PET-OMat-S+D3(BJ) (machine-learned potential) gives monoclinic Ag<sub>4</sub>KCsCl<sub>4</sub>IBr [Pm] (remark: doubtful: it relaxed to a cell whose proportions differ from the given one's by over 8%) a shear modulus (Hill average) of 4.99 GPa, a Young's modulus (Hill average) of 13.31 GPa, a highest zone-centre vibration of the computed cell of 223.0 cm⁻¹, an energy of mixing from Cs2Ag4Cl4IBr and K2Ag4Cl4IBr in the Pm structure of 3.594 meV/atom, a Poisson's ratio (Hill average) of 0.334 and a longitudinal speed of sound in a polycrystal of 2.112 km/s. SevenNet-l3i5 (machine-learned potential) predicts that Sc4AlGa3O12 [R3] has a shear modulus (Hill average) of 79.64 GPa, a Young's modulus (Hill average) of 208.9 GPa and a highest zone-centre vibration of the computed cell of 677.2 cm⁻¹. PET-OMat-S (machine-learned potential) predicts that Ga4SbAs2P [P-42m] has a shear modulus (Hill average) of 37.48 GPa, a Young's modulus (Hill average) of 92.33 GPa, a highest zone-centre vibration of the computed cell of 306.6 cm⁻¹, an energy of mixing from Ga4As3P and Ga4Sb3P in the P-43m structure of 18.72 meV/atom, a Poisson's ratio (Hill average) of 0.232 and a Vickers hardness (empirical estimate) of 5.660 GPa. DFT-PBE predicts that RbCdF3 [Pm-3m] has a shear modulus (Hill average) of 22.77 GPa, a Young's modulus (Hill average) of 60.03 GPa, an elastic constant C11 of 102.1 GPa, an elastic constant C12 of 31.37 GPa, an elastic constant C44 of 16.84 GPa and a Poisson's ratio (Hill average) of 0.318. When it is measured, the shear modulus is 25.7 GPa (cubic perovskite, 298 K, Hill average of single-crystal elastic constants, ultrasonic pulse), the C11 is 109.6 GPa, the C12 is 37.3 GPa, the C44 is 20.4 GPa and the Poisson's ratio is 0.316 (perovskite (cubic), 298 K, Hill average from single-crystal constants, ultrasonic pulse). PET-MAD-S 1.6 (machine-learned potential) predicts that cubic perovskite HgCsF<sub>3</sub> has a shear modulus (Hill average) of 17.78 GPa, a Young's modulus (Hill average) of 48.38 GPa, an elastic constant C11 of 89.85 GPa, an elastic constant C12 of 41.65 GPa and an elastic constant C44 of 14.48 GPa. SevenNet-0 (machine-learned potential) predicts that monoclinic Y<sub>10</sub>GdLa [Cm] has a shear modulus (Hill average) of 5.02 GPa, a Young's modulus (Hill average) of 14.41 GPa, a highest zone-centre vibration of the computed cell of 109.9 cm⁻¹, an energy of mixing from GdY5 and LaY5 in the Amm2 structure of 0.220 meV/atom, a Poisson's ratio (Hill average) of 0.433 and a longitudinal speed of sound in a polycrystal of 2.935 km/s. DFT-PBEsol predicts that Pt2GeCO2 [Pc] has a shear modulus (Hill average) of 46.04 GPa, a Young's modulus (Hill average) of 120.7 GPa, a Poisson's ratio (Hill average) of 0.311, a longitudinal speed of sound in a polycrystal of 3.881 km/s and a transverse speed of sound in a polycrystal of 2.032 km/s. PET-OMat-S (machine-learned potential) gives Ta5NbN6 [P-62m] a shear modulus (Hill average) of 174.6 GPa, a Young's modulus (Hill average) of 441.0 GPa, an elastic constant C11 of 512.3 GPa, an elastic constant C12 of 217.8 GPa, an elastic constant C13 of 173.3 GPa and an elastic constant C33 of 637.2 GPa.